Compound & Space group & Case & Functional & Remark & Result & lab value \\
\hline
ordered Mg$_{0.25}$Cd$_{0.25}$Hg$_{0.5}$Se & #121 & +0.8% strain applied along the [100] axis & hybrid DFT (HSE06) & - & volume 28.6 Å³ per atom & - \\
Ga$_{4}$NAs$_{2}$Bi & #121 & - & DFT-PBEsol & - & volume 20.8 Å³ per atom & - \\
NbBTe & #166 & - & optB86b-vdW & - & volume 16.9 Å³ per atom & - \\
Ba$_{2}$ZrPbO$_{6}$ & #225 & -0.5% strain applied along the [111] axis & DFT (r2SCAN) & - & lattice constant a 8.476 Å; density 7.298 g/cm³; mean distance to the nearest neighbour 2.271 Å; shortest distance from Ba to its first shell of neighbours 2.989 Å; longest distance from Ba to its first shell of neighbours 3.003 Å; mean transverse strain 0.136 % & - \\
RuPdSi & #216 & - & DFT-PBEsol & without LO-TO splitting & top optical phonon 370 cm⁻¹ & - \\
1T-manganese diselenide & - & biaxially strained by +1.5% in the (0001) plane & r2SCAN+rVV10 & - & volume 21.1 Å³ per atom & unstrained MnSe2 (Pa-3): volume = 22.02 Å³/atom (diffraction) \\
K2HgTe2 & I4/mmm & - & PBEsol+D3(BJ) & - & energy of formation -0.61 eV per atom & - \\
AlB$_{3}$P$_{2}$Sb$_{2}$ & #35 & at a pressure of 6 GPa & hybrid DFT (HSE06) & doubtful & computed smallest direct gap 0.348 eV & - \\
Ti4N3 & Cmmm & -0.75% uniaxial strain along [010] & DFT (r2SCAN) & - & lowest optical phonon at the zone centre (negative if imaginary) 218.2 cm⁻¹ & - \\
ordered Cs$_{0.5}$K$_{0.5}$BeBr$_{3}$ & #8 & (100) plane strained biaxially by +1.5%, remaining dimensions unchanged & hybrid DFT (HSE06) & - & computed smallest direct gap 5.703 eV & - \\
CrB-type YGe & - & -1.2% strain applied along the [100] axis & PET-OMat-S (machine-learned potential) & without LO-TO splitting & top optical phonon 206 cm⁻¹ & - \\
NaRhBr6 & R-3 & - & rMS-RPBEl & - & density of states within about 0.2 eV of the Fermi level 1.240 states/eV per atom & - \\
Sc$_{3}$N$_{2}$ & #12 & - & PET-OMat-S (machine-learned potential) & - & volume 14.3 Å³ per atom & - \\
Al6PAs2Sb3 & P3m1 & -1.5% biaxial strain in the (0001) plane & SCAN+rVV10 & - & volume 24.8 Å³ per atom & - \\
SrAlGaPo$_{4}$ & #23 & - & PET-MAD-S 1.6 (machine-learned potential) & - & shear modulus (Hill average) 13.55 GPa; Young's modulus (Hill average) 34.47 GPa; highest zone-centre vibration of the computed cell 299.6 cm⁻¹; energy of mixing from SrAl2Po4 and SrGa2Po4 in the I422 structure 1.504 meV/atom; Poisson's ratio (Hill average) 0.272; longitudinal speed of sound in a polycrystal 2.535 km/s & - \\
Zn$_{2}$P & #225 & - & DFT-PBEsol & - & density of states within about 0.2 eV of the Fermi level 0.533 states/eV per atom; mean Fermi velocity 7.534 10⁵ m/s; Drude plasma energy (mean over directions) 7.398 eV; resistivity times mean free path, ρλ (mean over directions) 7.531 10⁻¹⁶ Ω m² & - \\
YRhTe & F-43m & - & OFR2 & - & energy of formation -1.18 eV per atom & - \\
AlNiPt$_{2}$ & #123 & - & HSEsol & doubtful: the cell and its end members may not have kept one structure & energy of mixing from NiPt and AlPt in the P4/mmm structure -152.9 meV/atom & - \\
TaAs & I41md & - & vdW-DF2 & - & volume 19.1 Å³ per atom & - \\
Ra$_{2}$ZrSnO$_{6}$ & #225 & biaxially strained by -1% in the (001) plane & PET-MAD-S 1.6 (machine-learned potential) & - & energy relative to the unstrained cell 3.005 meV/atom; mean in-plane stress, positive in tension -3.097 GPa & - \\
ordered Ba$_{0.5}$Sr$_{0.5}$Cu$_{2}$ & #191 & - & rMS-RPBEl & - & density of states within about 0.2 eV of the Fermi level 0.444 states/eV per atom & - \\
ordered Mg$_{0.2}$Cd$_{0.8}$O & #82 & -2.25% strain applied along the [001] axis & MACE-MPA-0 (machine-learned potential) & - & energy relative to the unstrained cell 0.764 meV/atom; uniaxial stress, positive in tension -0.653 GPa & - \\
Sc3Zr & Pmm2 & - & DFT-PBEsol & - & density of states within about 0.2 eV of the Fermi level 1.697 states/eV per atom; mean Fermi velocity 1.806 10⁵ m/s; shear modulus (Hill average) 36.78 GPa; Young's modulus (Hill average) 93.39 GPa; Drude plasma energy (mean over directions) 3.130 eV; resistivity times mean free path, ρλ (mean over directions) 12.30 10⁻¹⁶ Ω m² & - \\
Cu$_{2}$ZnIn$_{2}$Se$_{3}$S$_{2}$ & #8 & - & DFT (r2SCAN) & - & volume 22.8 Å³ per atom & - \\